Simulation summary

NaBaF3 (space group Pm-3m) | DFT (r2SCAN) | mean atomic volume: 15.0 A^3/atom
FeNiS4 (space group P2/m), +1% uniaxial strain along [100] | MACE-MPA-0 (machine-learned potential) | mean atomic volume: 14.1 A^3/atom
α-bismuth monoiodide | rev-vdW-DF2 | mean atomic volume: 40.2 A^3/atom; vs experiment: volume 39.31 Å³/atom (diffraction)
platinum nickel silicide PtNi3Si4 (space group #36), uniaxial strain ∥ [010]: +1.6% | PET-OMAD-S (machine-learned potential) | mean atomic volume: 12.7 A^3/atom
CuFeC2O6 (space group #148) | DFT-PBE | mean atomic volume: 9.8 A^3/atom
indium gallium selenide In3GaSe4 (space group #97) | PET-OMAD-S (machine-learned potential) | mean atomic volume: 25.3 A^3/atom
copper bismuth antimonide Cu2BiSb (space group #187), biaxially strained by -3% in the (0001) plane | BLYP | mean atomic volume: 22.2 A^3/atom
Ag2In2TeSe3 (space group Fmm2) | MACE-MPA-0 (machine-learned potential) | mean atomic volume: 30.5 A^3/atom
AsInS2Te (space group #44) | PET-OMat-S (machine-learned potential) | mean atomic volume: 32.0 A^3/atom
SrSbO3 (space group Pm-3m) | DFT (r2SCAN) | mean atomic volume: 14.6 A^3/atom
silica (SiO2) (space group #227), biaxially strained by -0.5% in the (111) plane | non-SCC DFTB (tight binding) | mean atomic volume: 16.1 A^3/atom; vs experiment: unstrained SiO2 (Fd-3m): volume 15.04 Å³/atom (diffraction)
zinc-blende cadmium sulfide (space group #216), at a pressure of 4 GPa | DFT-PBEsol | mean atomic volume: 23.4 A^3/atom; vs experiment: CdS (F-43m) at ambient pressure: volume 24.81 Å³/atom (diffraction)
BaCaCu2Si2 (space group Pmm2) | DFT-PBEsol | mean atomic volume: 22.2 A^3/atom
Cd4SeSTe2 (space group #6) | DFT-PBEsol | mean atomic volume: 30.2 A^3/atom
Lu2ScAlO6 (space group P4/mmm) | PET-OMAD-S (machine-learned potential) | mean atomic volume: 11.4 A^3/atom
Ga3AlSbPAs2 (space group #6) | DFT-PBEsol | mean atomic volume: 23.4 A^3/atom